| compound | symmetry | system | method | remark | result | expt. |
|---|---|---|---|---|---|---|
| elpasolite-type K₂LiFeF₆ | - | Cl_{F}, 1/24 substitution | r²SCAN+rVV10 | - | theoretical max. energy gap near EF 2.223 eV; theoretical highest occupied to lowest unoccupied eigenvalue gap 2.223 eV | - |
| HfS₃ | No. 11 | Sb_{S} (site 3 of 3), 1/24 substitution | HSE06+D3(BJ) | - | theoretical max. energy gap near EF 0.553 eV; theoretical highest occupied to lowest unoccupied eigenvalue gap 0.553 eV; net spin magnetisation per cell 1 μ_B; max. atomic spin moment ms 0.313 μ_B | undoped HfS3 (P21/m): band gap = 1.95 eV |
| LiZnCl₃ | - | neutral V_{Li} in a sheet, 40 atoms per supercell | DFT-r2SCAN | - | theoretical max. energy gap near EF 5.279 eV; theoretical highest occupied to lowest unoccupied eigenvalue gap 0.000 eV | - |
| Hg₃S₂F₂ | No. 199 | O_{F}, O doping level: 25% | B1WC | - | theoretical max. energy gap near EF 0.911 eV; theoretical highest occupied to lowest unoccupied eigenvalue gap 0.000 eV; net spin magnetisation per cell 1 μ_B; max. atomic spin moment ms 0.578 μ_B | - |
| hexagonal Y₂O₃ | No. 164 | - | Hartree-Fock | - | theoretical max. energy gap near EF 14.05 eV; theoretical highest occupied to lowest unoccupied eigenvalue gap 14.05 eV | Y2O3 (cubic, Ia-3): band gap = 5.6 eV |
| hexagonal CrSi₂ | - | neutral V_{Cr}, 27 atoms per supercell | PBE0 | - | theoretical max. energy gap near EF 0.336 eV; theoretical highest occupied to lowest unoccupied eigenvalue gap 0.336 eV | undoped CrSi2 (P6222): band gap = 0.3 eV (approximate value) |
| scheelite-type BaWO4 | I41/a | Ru substituting for W, 25% Ru | PBEsol+SOC | doubtful | theoretical max. energy gap near EF 1.994 eV | - |
| KGdTe₂ | No. 166 | neutral V_{Gd}, 28 atoms per supercell | DD-r²SCANH | doubtful: the k-points may have missed a band edge, or a crossing of bands | theoretical max. energy gap near EF 2.037 eV | - |
| ZnO2 | Pa-3 | - | DFT-HSE06 | - | theoretical max. energy gap near EF 4.539 eV; theoretical highest occupied to lowest unoccupied eigenvalue gap 4.539 eV | ZnO2 (Pa-3): band gap = 4.6 eV (nanostructure, optical absorption) |
| MgInGaTe₄ | No. 82 | neutral In_{Ga}, 35 atoms per supercell | DFT-PBEsol | - | theoretical max. energy gap near EF 1.188 eV; theoretical highest occupied to lowest unoccupied eigenvalue gap 1.188 eV | - |
| V₃O₇ | No. 59 | N_{O} (site 1 of 3), 1/28 substitution | revM11 | doubtful | theoretical max. energy gap near EF 8.135 eV; theoretical highest occupied to lowest unoccupied eigenvalue gap 8.135 eV | - |
| MgSnO2 | Fmm2 | neutral O vacancy (site 1 of 2), 36-atom cell | DFT-PBEsol | - | theoretical max. energy gap near EF 1.501 eV; theoretical highest occupied to lowest unoccupied eigenvalue gap 1.501 eV | - |
| Cd₃PI₃ | No. 6 | Ag_{Cd} (site 2 of 3), 1/12 substitution | r²SCAN+rVV10 | - | theoretical max. energy gap near EF 1.294 eV; theoretical highest occupied to lowest unoccupied eigenvalue gap 0.356 eV | - |
| half-Heusler ScNiSb | - | Hf_{Sc}, Hf doping level: 25% | revTPSS | - | theoretical max. energy gap near EF 0.401 eV; theoretical highest occupied to lowest unoccupied eigenvalue gap 0.000 eV | undoped ScNiSb (F-43m): band gap = 0.38 eV (Arrhenius fit of resistivity) |
| ZnBr₂ | No. 122 | Ga_{Zn}, 1/10 substitution | DFT-HSE06 | - | theoretical max. energy gap near EF 2.406 eV; theoretical highest occupied to lowest unoccupied eigenvalue gap 1.048 eV; net spin magnetisation per cell 1 μ_B; max. atomic spin moment ms 0.348 μ_B | - |
| wurtzite ZnS | - | Pt_{Zn}, 1/18 substitution | HISS | doubtful | theoretical max. energy gap near EF 1.883 eV | undoped ZnS (2H, P63mc): band gap = 3.91 eV (2 K, gap at Gamma) |